Simulation summary

At the PBEsol level, beta-FeB [Pnma] shows a density of electronic states g(E) within roughly 0.2 eV on either side of the Fermi level of 0.810 states/eV per atom, a DOS spin polarization near EF of -72.82 % and a max. atomic spin moment ms of 1.225 μB. Experimentally, FeB (Pnma) has an ordered moment of 1.1 μB (for Fe, 4 K, magnetisation).
At the r2SCAN level, EuBi3 [P4/mmm] (+1.5% biaxial strain in the (001) plane) (remark: doubtful: the k-mesh, or the interpolation on it, may be too coarse) shows an E_strain of 1.453 meV per atom and a mean biaxial stress (tension positive) of 0.318 GPa.
At the SevenNet-l3i5 (machine-learned potential) level, FeSiZn2 [Fm-3m] (remark: not the ground state) shows an E_f of 0.24 eV per atom.
At the PBEsol level, Ge3N8Si3 [R3] (-1% biaxial strain in the (10-10) plane) shows a mean biaxial stress (tension positive) of -4.535 GPa.
At the PET-OMat-S (machine-learned potential) level, CoNi3Si8 [Cmmm] shows an E_f of -0.40 eV per atom.
At the PBEsol level, silica [I41/amd] shows a calculated minimum direct energy gap of 6.743 eV. When SiO2 (P42/mnm) is measured, the optical gap is 8.75 eV (single crystal, 290 K, optical absorption threshold).
At the PBE level, MgO4Zn3 [P3m1] (+1.6% uniaxial strain along [1-100]) shows a calculated minimum direct energy gap of 1.246 eV. As measured, Mg0.25Zn0.75O (alloy, wurtzite, P63mc) has a band gap of 3.8 eV (film, 300 K, optical absorption).
According to PW91, ferroelectric lithium niobate [R3c] has a calculated band-gap energy of 3.51 eV. In the lab, it shows a band gap of 4.0 eV (approximate value).
According to PBE+D3(BJ), InAuSe [Cmme] (remark: doubtful: it relaxed to a cell whose proportions differ from the given one's by over 8%) has a density of electronic states g(E) within roughly 0.2 eV on either side of the Fermi level of 0.227 states/eV per atom.
At the MACE-MPA-0 (machine-learned potential) level, HfO4Ta [R-3m] shows a mean atomic volume of 10.6 A^3/atom.
At the PBEsol level, Al6As5P [P3m1] shows an aggregate shear-wave velocity VS of 3.407 km/s and a θD^el of 399.8 K.
At the PBEsol+D3(BJ) level, NaN3 [C2/m] (at 6 GPa) shows a hole effective mass (harmonic mean over directions) of 2.296 m₀.
At the r2SCAN level, BrClN2Th2 [P21/m] (+3% biaxial strain in the (001) plane, other dimensions held) (remark: doubtful) shows a hole effective mass (harmonic mean over directions) of 1.147 m₀.
At the PET-OMAD-S+D3(BJ) (machine-learned potential) level, Cs3CuO [P63/mmc] shows a mean atomic volume of 32.9 A^3/atom.
According to PBE+D3(BJ), SnSeTe [P63mc] (at 1.5 GPa) has a mean atomic volume of 26.4 A^3/atom.
According to PBEsol, alpha-lithium oxide (+3.6% biaxial strain in the (001) plane) has a low-frequency dielectric constant of 8.5. Measurements on unstrained Li2O (Fm-3m) find a static permittivity of 8.1 (single crystal, 298 K).